[GW (G0W0 from HSE06)] Mg3S2Te (P-3m1): calculated lowest direct band-gap energy E_dir = 2.332 eV
[r2SCAN meta-GGA] CsCl-type AlFe (remark: doubtful: it relaxed to a cell whose proportions differ from the given one's by over 8%): E_form = -0.17 eV atom⁻¹ [measured: formation enthalpy -12.2 kcal/mol (B2)]
[HLE17] C28H22O2S4 (#14): directionally averaged hole effective mass (harmonic mean) = 2.028 m_0
[GGA-PBEsol] CeSF (#129): unit cell dimension a = 3.881 angstrom, c = 6.896 angstrom, crystal density = 6.112 g/cm³, mean nearest-neighbour distance = 2.634 angstrom, d_min(S–first shell) = 2.845 angstrom, first-shell S bond distance (max.) = 3.417 angstrom [measured: a = 3.99 Å (PbFCl type, X-ray powder diffraction), density 5.678 g/cm³ (tetragonal PbFCl type, X-ray density)]
[PET-OMAD-S (machine-learned potential)] Ge6SSe4Te (#8): minimum optical phonon frequency ω_min at the Γ point (imaginary modes negative) = 59.75 1/cm
[mTASK] V3ZrS8 (#166): D(E) averaged from about 0.4 eV below to about 0.4 eV above EF = 0.365 states/eV per atom, electron spin polarization in an energy window around EF = 89.11 %, largest single-site spin moment (m_max) = 1.486 μ_B
[GGA-PBEsol] Cd2Zn2Se3Te (#5), biaxial ε∥ = +1%, (001) plane: electron effective mass = 0.06 m_0
[DFT-LDA] BaCa3Ge4O12 (#6), -3.6% biaxial strain parallel to (100), zero out-of-plane strain: calculated VBM–CBM gap = 1.86 eV
[DFT-LDA] ZrRuCoAl (F-43m): E_form = -0.64 eV atom⁻¹
[GGA-PBEsol] Y3SnN (#221) (remark: without LO-TO splitting): maximum zone-center phonon frequency (no LO-TO splitting) = 424 1/cm
[GGA-PBEsol] TaSSe, two-dimensional (2D) nanosheet, in the MoSSe lattice: D(E) averaged from about 0.2 eV below to about 0.2 eV above EF = 0.889 states/eV per atom
[rev-vdW-DF2] AlGaPbBr6 (#146), uniaxial strain ε = +0.5% along [11-20]: electron effective mass = 0.46 m_0
[PET-OMat-S (machine-learned potential)] MnPd11 (Immm) (remark: not the ground state): bulk modulus B = 137 GPa
[MACE-MPA-0 (machine-learned potential)] Sn5HgSe6 (#12): bulk modulus B = 46 GPa
[r2SCAN meta-GGA] Ca2TiSnPN3 (Pm), +1.2% biaxial strain in the (001) plane: calculated VBM–CBM gap = 0.49 eV
[r2SCAN-L] Co2Zn2SnGe (Amm2): D(E) averaged from about 0.2 eV below to about 0.2 eV above EF = 0.638 states/eV per atom
[PET-OMat-S (machine-learned potential)] MoTeSe (#31): volume = 21.8 Å^3/atom
[DFT-LDA] BaSrCdLaTe4 (P2/m): D(E) averaged from about 0.2 eV below to about 0.2 eV above EF = 0.511 states/eV per atom
[PET-OMat-S (machine-learned potential)] Mn3FeAl4 (P4/mmm), -4.5% uniaxial strain along [001], other dimensions held (remark: doubtful: it relaxed to a cell whose proportions differ from the given one's by over 8%): total energy per atom referenced to zero strain = 10.49 meV atom⁻¹, σ (uniaxial, tension positive) = -5.228 GPa
[GGA-PBEsol] CaMgO2 (Pmmn): electron effective mass = 0.37 m_0
[B1WC] CuCdHgGaSe4 (#82): calculated VBM–CBM gap = 0.74 eV
[BEEF-vdW] CaSn4Se5 (#166), sheared by +3.6% between the [0001] and [11-20] axes: calculated lowest direct band-gap energy E_dir = 0.207 eV
[rev-vdW-DF2] Nb3VO10 (#6): volume = 12.5 Å^3/atom
[HSE06 hybrid DFT] Ca2HfZr3Ir4 (#21): D(E) averaged from about 0.2 eV below to about 0.2 eV above EF = 0.510 states/eV per atom
[HSE06+D3] C6H6O4 (#4): unit cell dimension a = 5.656 angstrom, b = 7.062 angstrom, c = 7.706 angstrom, crystal density = 1.554 g/cm³, mean nearest-neighbour distance = 1.163 angstrom, ∠(a, c) of the conventional cell = 99.23 degrees [measured: a = 5.753, b = 7.029, c = 7.815 Å (single crystal, 173 K, single-crystal X-ray diffraction, on the paper's own axes)]
[r2SCAN meta-GGA] Mo4Ir2PtAg (#25), biaxial ε∥ = +1.5%, (001) plane: first-shell Mo bond distance (max.) = 2.863 angstrom, perpendicular strain ε⊥ along the (001) normal = -1.023 %
[MACE-MPA-0 (machine-learned potential)] CdZnSnO4 (#51), uniaxial strain ε = -2% along [001]: total energy per atom referenced to zero strain = 1.714 meV atom⁻¹, σ (uniaxial, tension positive) = -2.054 GPa
[GGA-PBEsol] ErAgSn (P-62m) (remark: doubtful: the differences between the cells may be largely numerical noise or rounding): unit cell dimension a = 7.263 angstrom, c = 4.516 angstrom [measured: a = 7.287, c = 4.456 Å]
[GGA-PBEsol] Cs2ReF6 (P-3m1), +1.5% biaxial strain in the (0001) plane: magnetic moment per atom = 0.33 μB per atom
[GGA-PBEsol] Pt7Si (#225): Poisson's ratio (Voigt–Reuss–Hill average) = 0.395, vL (polycrystal) = 4.244 km/s, polycrystalline shear wave velocity = 1.771 km/s, Debye characteristic temperature from elastic data = 243.0 K
[WC] Ga3AlPAs3 (#25): calculated lowest direct band-gap energy E_dir = 0.960 eV
[r2SCAN meta-GGA] L12 TiAl3, biaxial ε∥ = +1.5%, (001) plane: D(E) averaged from about 0.2 eV below to about 0.2 eV above EF = 0.563 states/eV per atom, Fermi velocity averaged over the Fermi surface = 5.318 10⁵ m/s, total energy per atom referenced to zero strain = 4.891 meV atom⁻¹, direction-averaged in-plane stress σip (positive for tension) = 3.370 GPa